DFT results

formula; space group; case; functional; remark; result; expt.
Pd; Fm-3m; under an applied pressure of 15 GPa; PBE; -; theoretical band gap 0.00 eV; Pd (Fm-3m) at ambient pressure: band gap = 0 eV (a metal, no gap)
NbIr3; Pm-3m; -; LDA; -; bulk modulus 365 GPa; -
VB2; R-3m; -; r2SCAN; doubtful; "Drude plasma energy (mean over directions) 1.904 eV; Drude plasma energy (along c) 1.973 eV; resistivity times mean free path, ρλ (along c) 46.36 10⁻¹⁶ Ω m²"; -
Ta3HfC4; Pm-3m; -; PET-MAD-S 1.6 (machine-learned potential); -; formation energy -0.83 eV per atom; -
delafossite ScCuO2; R-3m; +1% (10-10) biaxial strain; PET-MAD-S 1.6 (machine-learned potential); -; "mean lattice thermal conductivity at 300 K 23.75 W/(m K); lattice thermal conductivity across the c axis at 300 K 18.08 W/(m K); lattice thermal conductivity along the c axis at 300 K 35.10 W/(m K); mean lattice thermal conductivity at 300 K with a single isotope of each element 24.23 W/(m K)"; -
BAlN2; R-3m; -; r2SCAN; -; hole mass (harmonic mean over directions) 0.658 m_e; -
Al2S3; R-3c; -; PET-OMAD-S (machine-learned potential); -; "elastic constant C44 49.22 GPa; Poisson's ratio (Hill average) 0.273; longitudinal speed of sound in a polycrystal 7.645 km/s; transverse speed of sound in a polycrystal 4.270 km/s; elastic Debye temperature 549.5 K"; -
rock-salt TiN; Fm-3m; -; optB88-vdW; -; "elastic constant C44 164.0 GPa; Poisson's ratio (Hill average) 0.228; longitudinal speed of sound in a polycrystal 9.937 km/s; transverse speed of sound in a polycrystal 5.901 km/s; elastic Debye temperature 915.3 K"; C44 = 163 GPa (cubic), Poisson's ratio = 0.25, longitudinal speed of sound = 9.4 km/s (Brillouin scattering), transverse speed of sound = 5.72 km/s (Brillouin scattering), Debye temperature = 650 K
fluorite CaF2; -; -; GW (G0W0 from PBE); -; theoretical smallest direct gap 10.93 eV; smallest direct gap = 12.1 eV (far-UV reflectance)
fluorite-type LaH2; -; +2% (001) biaxial strain; LDA; without LO-TO splitting; highest zone-center phonon 969 cm⁻¹; -
CsCl-type LiAg; -; -; PBE+D3(BJ); doubtful; mean Fermi velocity 8.648 10⁵ m/s; -
Ge3Si; P3m1; -3% (0001) biaxial strain; PBEsol0; -; theoretical band gap 1.06 eV; -